DFT results

r2SCAN predicts that CdLuNO (space group Pmma, No. 51) (at the lattice parameters of MgLuNO) has a theoretical minimum direct energy gap of 1.119 eV.
r2SCAN predicts that BrCsHORb (space group Cm, No. 8) has a lowest zone-center optical phonon frequency (negative if imaginary) of 26.94 cm-1, a mean electronic dielectric constant ε∞ of 2.445 and a static refractive index n(0) averaged over directions of 1.564.
PBEsol predicts that Co3Ge2Zn (space group P6/mmm, No. 191) has a B0 of 168 GPa.
HSE06 gives C2HfWZr (space group R3m, No. 160) a theoretical band gap Eg of 0.00 eV.
PBEsol gives Rb2SSb2SeTe2 (space group P1, No. 1) (remark: doubtful) a harmonic average of the effective mass of holes over crystal directions of 1.099 m0.
LDA gives HfIn5 (space group Cmmm, No. 65) a near-Fermi-level density of states (DOS, window half-width ≈ 0.2 eV) of 0.564 states/eV per atom.
HSEsol gives Al3P2Sb (space group I-4m2, No. 119) (under biaxial strain of -2% in the (001) plane) a theoretical minimum direct energy gap of 1.769 eV.
r2SCAN+rVV10 gives O4Sn3Zn (space group Amm2, No. 38) a lattice parameter a of 3.871 Å, a b-axis lattice constant of 7.416 Å, a cell length c of 9.506 Å, a density of 5.909 g/cm³ and a mean distance to the closest neighbouring atom of 2.089 Å.
PET-OMAD-S (machine-learned potential) predicts that Ca2IrH5 (space group I4mm) has a Hill-averaged shear modulus GH of 40.61 GPa, a Young's modulus (Voigt–Reuss–Hill average) of 96.55 GPa, a C11 of 102.6 GPa, a C12 of 34.83 GPa, a C13 of 18.62 GPa and a C33 of 116.3 GPa.
MS-B86bl gives SnZr3 (space group I4/mmm, No. 139) a volume of 22.4 Å^3/atom. Experiment gives SnZr3 (Pm-3n) a volume of 22.31 Å³/atom (diffraction).
r2SCAN predicts that epsilon-NTa (space group P-62m, No. 189) (under 2 GPa) has a ΔV/V of -0.603 %.
r2SCAN gives HfCo2In (space group Fm-3m) a near-Fermi-level density of states (DOS, window half-width ≈ 0.2 eV) of 0.478 states/eV per atom, an avg. Fermi velocity vF of 3.805 10⁵ m/s, a spin polarization around the Fermi energy of 15.29 % and a maximum local spin moment of 0.888 μB.
r2SCAN predicts that AlGaIn3P5 (space group Cm, No. 8) (under 4 GPa) has a lattice parameter a of 13.23 Å, a b-axis lattice constant of 3.976 Å, a cell length c of 9.769 Å, a density of 4.426 g/cm³, a mean distance to the closest neighbouring atom of 2.384 Å and a shortest bond length from P to its first coordination sphere of 2.325 Å.
r2SCAN+D3(BJ) predicts that GeSc2Se6Si (space group R3, No. 146) (ε_biax = -4.5% in the (0001) plane, all other strains zero) (remark: without LO-TO splitting) has a highest-frequency Γ mode without LO–TO splitting of 475 cm-1.
SevenNet-l3i5 (machine-learned potential) predicts that Br2CaCdO2Pb (space group Cm, No. 8) has a B0 of 27 GPa.
HLE16 predicts that MgNb2O6 (space group C2/m, No. 12) has a mean electronic dielectric constant ε∞ of 4.085 and a static refractive index n(0) averaged over directions of 2.021.
MN12-SX predicts that AuCu2Zn (space group P4/mmm, No. 123) has a theoretical band gap Eg of 0.00 eV.
LDA gives Ag2Cu3 (space group R-3m, No. 166) a theoretical band gap Eg of 0.00 eV.
r2SCAN gives C3GeSnTa3 (space group Amm2, No. 38) a volume of 16.8 Å^3/atom.
HSE06 gives Ag2MgSc (space group Fm-3m, No. 225) a theoretical band gap Eg of 0.00 eV.
r2SCAN predicts that C40 Si2V has a lattice parameter a of 4.532 Å, a cell length c of 6.321 Å, a density of 4.746 g/cm³ and a mean distance to the closest neighbouring atom of 2.472 Å. In experiments on it, a = 4.571, c = 6.372 Å and the density is 4.71 g/cm³ (CrSi2 type, X-ray).
B3LYP gives B4PAsSb2 (space group Amm2) (+0.75% biaxial strain in the (010) plane) (remark: doubtful: the k-points may have missed a band edge, or a crossing of bands) a theoretical band gap Eg of 2.00 eV.
HSE06 predicts that Au2InSb (space group R-3m, No. 166) (+2.4% uniaxial deformation along [1-100]) (remark: without LO-TO splitting) has a highest-frequency Γ mode without LO–TO splitting of 123 cm-1.
PBEsol predicts that MgCd4S2Se3 (space group Imm2) (+1.5% biaxial strain in the (001) plane) has a ΔE vs. the undeformed cell of 1.576 meV/atom and an average of the two in-plane principal stresses (tension taken as positive) of 0.634 GPa.
HSE06 gives AlLiS2 (space group R-3m, No. 166) (remark: without LO-TO splitting) a highest-frequency Γ mode without LO–TO splitting of 615 cm-1.
r2SCAN gives NbRhSi (space group F-43m, No. 216) a CBM effective mass of 0.20 m0.
DD-r2SCANH gives Cd3MgSe4 (space group P-43m, No. 215) (at the lattice parameters of MgCd3S4) a theoretical band gap Eg of 2.95 eV.
HSE06 gives CsIrSe2 (space group P-3m1, No. 164) a B0 of 63 GPa.
PBEsol gives AlCuGa (space group F-43m, No. 216) a lowest zone-center optical phonon frequency (negative if imaginary) of 190.9 cm-1, a total EPC strength λ of 0.318 and an electron mean free path (EMFP) at 300 K of 19.95 nm.
MACE-MPA-0 (machine-learned potential) predicts that CoCuTi2 (space group Imm2) (on the lattice of CoCuAl2) (remark: doubtful: it relaxed to a cell whose proportions differ from the given one's by over 8%) has a lowest zone-center optical phonon frequency (negative if imaginary) of 97.03 cm-1.
r2SCAN gives CGaOSc (space group P6_3mc, No. 186) a CBM effective mass of 0.88 m0.
PBEsol predicts that NdNi4In (space group F-43m) (on the lattice of NdNi4Cd) (remark: doubtful) has a near-Fermi-level density of states (DOS, window half-width ≈ 0.2 eV) of 1.852 states/eV per atom and a spin polarization around the Fermi energy of 72.28 %.